DFT results

rev-vdW-DF2 run on Ti2FeCoSb2 [I-42d] finished: electronic density of states near the Fermi level (within about 0.4 eV) = 0.929 states/eV per atom, spin polarization near the Fermi level = -33.35 %, maximum spin magnetic moment on a single atom = 0.981 μ_B
DFT-r2SCAN run on ordered Sn0.125Ge0.875 [Pm] finished: electronic density of states near the Fermi level (within about 0.4 eV) = 0.043 states/eV per atom
HISS run on Fr4RbBr5(0 1 0) surface [Immm], 10.9 Å film finished: theoretical direct band gap = 5.438 eV
LDA+SOC run on Ti8Ge4AlSnPb2 [C2/m] finished: electronic density of states near the Fermi level (within about 0.4 eV) = 0.657 states/eV per atom
DFT-r2SCAN run on Ag2HgSnS3Te [Cm] (remark: doubtful: the gap is so narrow that the bands may be crossed or inverted) finished: theoretical direct band gap = 0.123 eV
HISS run on Co3AuN [Pm-3m] finished: maximum spin magnetic moment on a single atom = 1.774 μ_B
DFT-HSE06 run on La3Pt3Ni [Imm2], (100) surface, 6.0 Å film finished: electronic density of states near the Fermi level (within about 0.2 eV) = 0.679 states/eV per atom
DFT-HSE06 run on CaF2(3 1 1) surface [Fm-3m], 8.2 Å film finished: theoretical bandgap = 7.27 eV; vs observed: bulk CaF2 (Fm-3m): band gap 12.0 eV
DFT-r2SCAN run on LiV3O8 [P21/m], neutral O vacancy (site 5 of 8), 48-atom cell finished: M_tot per cell = 2 μ_B, maximum spin magnetic moment on a single atom = 0.366 μ_B
DFT-PBEsol run on V8Ni [I4/mmm], neutral Va(V) center (8-fold site), 27-atom cell finished: electronic density of states near the Fermi level (within about 0.4 eV) = 1.256 states/eV per atom
HISS run on Mo5Cr4 [I4/mmm] finished: electronic density of states near the Fermi level (within about 0.4 eV) = 0.407 states/eV per atom
DFT (LDA) run on HfUN2 [P4/mmm] finished: bulk modulus B = 281 GPa
PET-OMat-S (machine-learned potential) run on VCu2(1 0 0) surface [I4/mmm], 8.8 Å film finished: surface energy σ = 2.06 J m-2
r2SCAN+rVV10 run on SrNi6P2 [P4/mmm] finished: electronic density of states near the Fermi level (within about 0.4 eV) = 0.974 states/eV per atom, spin polarization near the Fermi level = -28.84 %, maximum spin magnetic moment on a single atom = 0.789 μ_B
DFT-PBEsol run on Ca4Ga2Al [R-3m], neutral V(Ca) center (11-fold site), 28-atom cell, from the pure elements finished: defect formation energy = 1.38 eV
DFT-r2SCAN run on Mg3Y3Pt2Al [P31m] finished: electronic density of states near the Fermi level (within about 0.4 eV) = 0.660 states/eV per atom
PET-OMat-S (machine-learned potential) run on Ta2NbRu2Cu [P4mm] (remark: doubtful: it relaxed to a cell whose proportions differ from the given one's by over 8%) finished: c44 = 82.38 GPa, polycrystalline Poisson's ratio ν (Hill average) = 0.381, speed of sound (longitudinal, polycrystalline) = 4.773 km/s, S-wave velocity of the polycrystalline material = 2.090 km/s, elastic-constant Debye temperature TD = 280.4 K
DFT-PBEsol run on Ba2ZnWO6 [Fm-3m], Ta(W) center, 1 in 4 finished: maximum spin magnetic moment on a single atom = 0.075 μ_B
DFT-r2SCAN run on YFe6Si6 [P6/mmm], (10-11) surface, 3.7 Å film finished: vacuum work function = 4.63 eV
MGGAC run on ordered GaP0.5Sb0.5, (010) film, about 7 Å thick ({11-20} on the underlying hexagonal axes) (remark: doubtful) finished: electronic density of states near the Fermi level (within about 0.2 eV) = 0.366 states/eV per atom
PET-OMat-S (machine-learned potential) run on Y2IrRh [P4/mmm], Fe(Rh) center, 1 in 8 finished: substitution energy E_sub = 2.11 eV
DFT-r2SCAN run on CaPd2GeSi(1 0 0) surface [I4mm], 4.2 Å film finished: surface energy σ = 1.14 J m-2
PET-OMat-S (machine-learned potential) run on B8 MgTe, Cl(Te) center, 1 in 36 finished: substitution energy E_sub = -0.94 eV
DFT (LDA) run on TeAsCl [P3m1], sheet, 3 layers (remark: doubtful) finished: vacuum work function = 3.52 eV
DFT-PBEsol run on Ag4CuIn(11-20) surface [P3m1], 8.8 Å film finished: surface energy σ = 0.86 J m-2
DFT-r2SCAN run on TlTaF6 [R-3], neutral H(i) center, 32-atom cell, from the pure elements (remark: doubtful: it includes the strain energy of another functional's geometry) finished: defect formation energy = 2.40 eV
vdW-DF-cx run on In7Ag [P-6m2] (remark: doubtful: it includes the strain energy of another functional's geometry) finished: ΔE_mix vs. P63/mmc Ag and P63/mmc In = 44.70 meV atom⁻¹
DFT-PBEsol run on CaGe2O5 [Pbam], As(O) center (site 1 of 4), 1 in 20 finished: theoretical widest band gap in the vicinity of the Fermi level = 0.572 eV, theoretical E_gap (HOMO-LUMO) = 0.000 eV
WC run on Ba4BiP [P4/mmm], neutral Bi(Ba) center, 24-atom cell, from the pure elements (remark: doubtful: it includes the strain energy of another functional's geometry) finished: defect formation energy = -1.87 eV
DFT-r2SCAN run on CsCo2S2(1 0 0) surface [I4/mmm], 5.6 Å film finished: electronic density of states near the Fermi level (within about 0.2 eV) = 0.681 states/eV per atom, spin polarization near the Fermi level = -25.60 %, maximum spin magnetic moment on a single atom = 1.349 μ_B
DFT-HSE06 run on V2Au3 [P4/nmm] (remark: doubtful: the cells may be in different spin or electronic states, so their differences needn't come from the stated change) finished: electronic density of states near the Fermi level (within about 0.2 eV) = 0.409 states/eV per atom, spin polarization near the Fermi level = 14.66 %
DFT-r2SCAN run on Y2Pd4GaSn3 [P-4m2], neutral V(Sn) center (5-fold site), 30-atom cell finished: electronic density of states near the Fermi level (within about 0.4 eV) = 0.508 states/eV per atom